* GaAl₃P₂NAs (space group Pm): PET-OMAD-S (machine-learned potential) volume 18.0 Å^3/atom
* Zr3C2 (space group P-3m1): GGA-PBEsol volume 15.3 Å^3/atom
* Pt, (111) plane strained biaxially by +0.75%: MEAM (force field) volume 15.1 Å^3/atom; vs expt.: unstrained Pt (Fm-3m): volume 15.09 Å³/atom (diffraction)
* ZrPdGa (space group Cm): r2SCAN+D3(BJ) volume 16.8 Å^3/atom
* ordered W₀.₅Mo₀.₅Pd₂ (space group P4/mmm): PET-OMAD-S (machine-learned potential) volume 14.8 Å^3/atom
* tetradymite-type Bi₂Se₂Te: r2SCAN+D3(BJ) volume 30.8 Å^3/atom; vs expt.: volume 29.43 Å³/atom (diffraction)
* V-W compound VW₃ (space group P4/mmm): r2SCAN+D3(BJ) volume 15.0 Å^3/atom
* In₈P₃As₄Sb (space group Pm): AM05 volume 28.1 Å^3/atom
* SiSe₂F₅ (space group C2/m): rVV10 volume 16.1 Å^3/atom
* Hf-Au-Li compound HfAuLi₂ (space group F4̄3m): SCAN volume 16.2 Å^3/atom
* Mg2Si (space group Fm-3m), -1.2% uniaxial strain along [001]: HSE volume 21.0 Å^3/atom; vs expt.: unstrained Mg2Si (Fm-3m): volume 21.34 Å³/atom (diffraction)
* ClF (space group P2₁/c), at 4.5 GPa: r2SCAN+D3(BJ) volume 15.1 Å^3/atom
* ordered Si₀.₅Sn₀.₅ (space group I2₁3): rev-vdW-DF2 volume 24.0 Å^3/atom
* Mg-Sc-Pt compound MgScPt (space group Cmcm): BEEF-vdW volume 19.1 Å^3/atom
* Rb2BaThTe4 (space group P2/m): GGA-PBEsol volume 41.4 Å^3/atom
* BeCuAgSiS₄ (space group I4̄): r2SCAN+D3(BJ) volume 17.6 Å^3/atom
* NbWMoO₉ (niobium tungsten molybdenum oxide) (space group P3m1): GGA-PBEsol (remark: doubtful) volume 14.3 Å^3/atom
* MoFe₂InN (molybdenum iron indium nitride) (space group P4/mmm): r²SCAN volume 12.8 Å^3/atom
* In₃Al₄P₄As₃ (space group R3m): PET-OMat-S (machine-learned potential) volume 24.3 Å^3/atom
* InAlSTe (space group Pm), (001) plane strained biaxially by +0.5%: GGA-PBEsol volume 25.7 Å^3/atom
* Na₂PbI₄ (sodium lead iodide) (space group Cmmm): LDA volume 35.1 Å^3/atom
* TiV2Si2C5 (space group P3m1): r2SCAN-L volume 11.3 Å^3/atom
* trigonal Se (space group P3121), -2% biaxial strain in the (10-10) plane: rev-vdW-DF2 volume 24.9 Å^3/atom; vs expt.: unstrained Se (P3221): volume 27.10 Å³/atom (diffraction)
* rhombohedral ZnIn₂S₄: r2SCAN+D3(BJ)-ATM volume 22.8 Å^3/atom; vs expt.: volume 22.65 Å³/atom (diffraction)
* ordered GaP₀.₈Sb₀.₂ (space group I4̄): r²SCAN volume 21.7 Å^3/atom
* Zr2AuAg (space group Cmmm): r2SCAN+rVV10 volume 19.2 Å^3/atom
* CsIrS₂ (cesium iridium sulfide) (space group P3̄m1): optB86b-vdW volume 22.6 Å^3/atom
* In₂Ga₄PAs₅ (space group Pmm2), uniaxial [001] strain of -1.2%: GFN1-xTB (tight binding) volume 24.1 Å^3/atom
* SnO (tin oxide) (space group P6₃mc): r2SCAN+rVV10 volume 16.6 Å^3/atom; vs expt.: SnO (P4/nmm): volume 18.13 Å³/atom (296 K, diffraction)
* Au-Cu-Al compound Au₂CuAl₃ (space group P3̄m1): vdW-DF volume 17.1 Å^3/atom
* Hf-Au-In compound HfAuIn (space group F4̄3m): HSE12 volume 22.1 Å^3/atom
* BaAuAs (barium gold arsenide) (space group P6₃/mmc): r2SCAN-L volume 27.8 Å^3/atom